Measurements on BeO (P63mc) find a band gap of 10.5 eV (300 K, average over anisotropy). According to DFT-PBEsol, wurtzite beryllia (space group #186) has a theoretical energy gap of 7.52 eV. According to DFT-PBEsol, InAl2N3 (space group #164) (ε_[11-20] = -0.8%, uniaxial) has a volume of 9.7 Å³/atom. According to r2SCAN+SOC, ZrTiZnGa (space group #119) has an E_form of -0.41 eV per atom. According to DFT-PBEsol, TiMo7 (space group #123) has a phonon-limited basal-plane resistivity at 300 K of 6.441 μΩ-cm, an e-ph resistivity at 300 K (I ∥ c) of 6.799 μΩ-cm, a dimensionless electron–phonon coupling λel-ph of 0.295 and an electron mean free path at 300 K of 14.17 nm. According to OFR2, SrZn3Ag2 (space group P6/mmm) has a DOS within ~0.2 eV of EF of 0.471 states/eV per atom. At the MS2 level, ordered Ge0.25Si0.75 (space group #63) (biaxially strained by -0.75% in the (001) plane) shows a theoretical smallest valence-to-conduction band gap at the same k-point of 0.975 eV. At the DFT (r2SCAN) level, Ti4CN3 (space group #65) shows a DOS within ~0.2 eV of EF of 0.362 states/eV per atom. At the DFT-PBEsol level, RbAu3Te2 (space group #164) shows an E_form of -0.27 eV per atom. According to DFT-PBEsol, Ta8NiSi3 (space group #89) has a volume of 15.7 Å³/atom. According to DFT-PBEsol, magnesium polonide (space group #216) (remark: doubtful) has a static k value of 9.7. According to optB86b-vdW, WMo2S5Te (space group #8) has a harmonic mean of the directional hole effective masses of 0.893 m₀. According to PET-MAD-S 1.6 (machine-learned potential), Ni3In2Ge (space group #191) (remark: without LO-TO splitting) has an ω_max(Γ) of 293 1/cm. At the MACE-MPA-0 (machine-learned potential) level, HfCu4Al (space group #216) shows an E_form of -0.18 eV per atom. At the DFT-PBEsol level, LaYO2 (space group #166) shows an E_form of -2.92 eV per atom. According to DFT-PBEsol, Sr2Ag (space group #140) has an E_form of -0.17 eV per atom. At the DFT-PBEsol level, LiPtGa2 (space group #225) shows a DOS within ~0.2 eV of EF of 0.226 states/eV per atom, a mean Fermi velocity ⟨vF⟩ of 10.74 10⁵ m/s, an arithmetic mean of the Voigt and Reuss shear moduli of 37.09 GPa, a polycrystalline Young's modulus (Hill) of 100.8 GPa, a C11 of 136.3 GPa and a C12 of 110.0 GPa. According to SevenNet-0+D3(BJ) (machine-learned potential), In2Bi2Se5 (space group #164) (biaxially strained by -3% in the (0001) plane) (remark: without LO-TO splitting) has an ω_max(Γ) of 166 1/cm. According to DFT-PBEsol, CdSc2In (space group #12) has a volume of 21.4 Å³/atom. According to WC, MnAl2 (space group #123) (cell parameters taken from MnGa2) has a magnetic moment of 0.41 Bohr magnetons per atom. According to DFT-PBEsol, Ti3In2Al (space group #123) has a DOS within ~0.2 eV of EF of 0.961 states/eV per atom, an arithmetic mean of the Voigt and Reuss shear moduli of 60.29 GPa, a polycrystalline Young's modulus (Hill) of 153.5 GPa, a C11 of 187.6 GPa, a C12 of 61.66 GPa and a C13 of 89.93 GPa. According to DFT (r2SCAN), HfTiAu (space group #129) has a theoretical energy gap of 0.00 eV. According to DFT (r2SCAN), LaPrPt10 (space group #71) has a theoretical energy gap of 0.00 eV. According to PBEsol+SOC, GdNiAs (space group P63/mmc) has a magnetic moment of 2.35 Bohr magnetons per atom. According to DFT-PBEsol, thorium nitride bromide (space group #129) (remark: doubtful: it relaxed to a cell whose proportions differ from the given one's by over 8%) has a maximum phonon frequency at Γ (simulation cell) of 651.9 1/cm. At the PET-OMat-S (machine-learned potential) level, Heusler MnCo2Si (ε_biax = +1% in the (001) plane, all other strains zero) shows a frequency of the lowest Γ-point optical mode (negative values denote imaginary frequencies) of 232.0 1/cm. In experiments on unstrained Cu2HgGeS4 (high-temperature orthorhombic, Pmn21), the band gap is 1.6 eV. According to hybrid DFT (HSE06), stannite Cu2HgGeS4 (space group I-42m) (+3.38% shear strain between [001] and [110]) has a theoretical energy gap of 1.10 eV. According to HSE12s, Sc2ZrN3 (space group #71) has a DOS within ~0.2 eV of EF of 0.163 states/eV per atom. According to DFT-PBEsol, Cd2HgZn3Te6 (space group #156) (remark: without LO-TO splitting) has an ω_max(Γ) of 191 1/cm. According to PET-OMat-S+D3(BJ) (machine-learned potential), BeCd3Se2Te2 (space group #25) (remark: without LO-TO splitting) has an ω_max(Γ) of 445 1/cm. According to mBEEF, LaInSe3 (space group Pnma) has an E_form of -1.34 eV per atom. Experimentally, unstrained ScVO4 (I41/amd) has an optical gap of 3.49 eV (77 K, lowest band of the luminescence excitation spectrum). According to hybrid DFT (HSE06), scheelite scandium orthovanadate (biaxially strained by -0.75% in the (001) plane) has a theoretical smallest valence-to-conduction band gap at the same k-point of 4.003 eV. At the HSE12 level, inverse Heusler Mn2FeGa (space group #216) (biaxially strained by -1% in the (001) plane) shows a theoretical energy gap of 0.00 eV.